First-principles data

According to PET-OMat-S (machine-learned potential), Ta substituting for Ti in Ti3Ni4 (space group R-3) (1 in 12) has an energy of substitution of 0.47 eV.

At the LDA level, an As-on-Zn substitution (AsZn) in wurtzite zinc oxide (1/24 substitution) (remark: doubtful: it includes the strain energy of another functional's geometry) shows an energy of substitution of 3.22 eV.

According to HSE06, the (1 1 0) surface plane of chalcopyrite CuBSe2 (thickness t = 7.4 Å) has a CBM depth below vacuum of 3.57 eV.

At the r2SCAN level, the (0 0 1) surface plane of orthorhombic FeLa3C3 (space group Cmcm) (thickness t = 5.4 Å) shows a total magnetic moment per atom of 0.34 Bohr magnetons per atom.

According to r2SCAN, monoclinic PtIrBaS2O4 (space group C2) has a mean nearest-neighbour (NN) distance of oxygen for a coordination number of 2 of 2.014 angstrom and a mean nearest-neighbour (NN) distance of sulfur for a coordination number of 2 of 2.313 angstrom.

At the PBEsol level, tetragonal GaCuBe2S4 (space group I-42m) shows a C33 of 140.3 GPa, a C44 of 65.54 GPa, a ν (Hill average) of 0.274, a polycrystalline P-wave velocity of 6.639 km s⁻¹, an isotropic aggregate V_S of 3.703 km s⁻¹ and a Debye temperature from elastic wave velocities of 485.6 K.

At the HISS level, the (11-20) surface plane of trigonal ZnHgBe2Te4 (space group P3m1) (thickness t = 4.2 Å) shows a CBM depth below vacuum of 2.86 eV.

According to HSE06, HoPdBi (space group F-43m) has a computed E_gap of 0.00 eV.

At the HSE06 level, orthorhombic BiCaLi (space group Pnma) shows a unit cell dimension a of 7.791 angstrom, a lattice constant b of 4.716 angstrom, a lattice parameter c of 8.485 angstrom, a density ρ of 5.455 g/cm³, a mean nearest-neighbor separation of 2.982 angstrom and a separation of the closest pair of atoms of 2.843 angstrom. Experimentally, BiCaLi (Pnma) has a = 7.729, b = 4.713, c = 8.422 Å (on the paper's own axes).

According to r2SCAN+rVV10, the (0 1 0) surface plane of orthorhombic Bi2BaO6 (space group Fddd) (thickness t = 8.1 Å) has a computed E_gap of 1.71 eV. When bulk Bi2BaO6 (P-31m) is measured, the optical gap is 1.93 eV (diffuse reflectance).

At the SevenNet-0 (machine-learned potential) level, an In-on-Si substitution (InSi) in hexagonal Sn2GeSi (space group P-6m2) (1/8 substitution) shows an energy of substitution of 0.14 eV.

At the r2SCAN level, the (10-10) surface plane of trigonal Ga2Pd2ScLa (space group P-3m1) (thickness t = 15.4 Å) shows a surface energy of 1.54 J/m².